First-principles data

trigonal ZnCdSSe in P3m1, No. 156 (+2.4% biaxial strain in the (0001) plane) was studied in PBE+D3(BJ), where its computed smallest direct gap equals 1.204 eV. Experiment gives Cd0.5Zn0.5S0.5Se0.5 (wurtzite, P63mc) a band gap of 2.43 eV (film, 300 K, optical transmission). Within HSE, a 2D sheet of ScTeCl (+2.4% uniaxial strain in its plane, at right angles to a shortest lattice vector) is found to have an ionization potential of 7.51 eV. Within GGA-PBEsol, hexagonal AuNi in P-6m2, No. 187 is found to have a density of states within about 0.2 eV of the Fermi level of 1.367 states/eV per atom, a mean Fermi velocity of 2.494 10⁵ m/s, a spin polarisation near the Fermi level of -64.37 % and a largest spin moment on one atom of 0.368 μB. triclinic Al2GaInSb4 in P1, No. 1 (P1 order with 50% unlike pairs) was studied in GGA-PBEsol, where its computed band gap equals 0.22 eV. Within GGA-PBEsol, hexagonal FeAs in P63/mmc, No. 194 is found to have a density of states within about 0.2 eV of the Fermi level of 0.899 states/eV per atom, a mean Fermi velocity of 3.246 10⁵ m/s, a spin polarisation near the Fermi level of -35.48 % and a largest spin moment on one atom of 1.009 μB. Experimentally, FeAs (MnP type) has an ordered moment of 0.5 μB (for Fe, helical magnetic structure). Within HSE06@PBE, orthorhombic ZrLi4S3O in Cmc21, No. 36 (+1.6% uniaxial strain along [100], other dimensions held) is found to have a computed band gap of 3.82 eV. Ca3Cu2O4Cl2 in I4/mmm (+0.5% biaxial strain in the (001) plane) was studied in GGA-PBE (remark: doubtful), where its density of states within about 0.4 eV of the Fermi level equals 0.151 states/eV per atom. LiTlF4 in R-3m was studied in SevenNet-0 (machine-learned potential) (remark: without LO-TO splitting), where its highest zone-center phonon equals 437 cm-1. Within rigid-ion Morse (force field), rhombohedral TiBaO3 (-2.4% biaxial strain in the (0001) plane) (remark: doubtful) is found to have an energy relative to the unstrained cell of 18.67 meV/atom and a mean in-plane stress, positive in tension of -10.15 GPa. tetragonal Zr3CaSr2O9 in P4/mmm, No. 123 (at 4.5 GPa) was studied in GGA-PBEsol, where its volume equals 13.7 Å³/atom. NaGa4 in I4/mmm was studied in r²SCAN, where its density of states within about 0.2 eV of the Fermi level equals 0.183 states/eV per atom. cubic Zn2Si in Fd-3m, No. 227 was studied in PET-MAD-S 1.6 (machine-learned potential), where its formation energy equals 0.43 eV/atom.